First-principles data

ZnAgCaSi2 (I-4m2) | HISS | volume per atom 18.5 Å³ per atom
PbSnLa2O2 (P4mm) | BEEF-vdW (remark: doubtful) | N(E) within ~0.4 eV of E_F 0.321 states/eV per atom
Pd2SrSiP (I4mm) | DFT-LDA | N(E) within ~0.2 eV of E_F 0.441 states/eV per atom
elpasolite-type AlNaCs2F6, +1% biaxial strain in the (001) plane | DFT (PBEsol) | volume per atom 15.9 Å³ per atom; vs experiment: unstrained AlNaCs2F6 (R-3m): volume 16.46 Å³/atom (diffraction)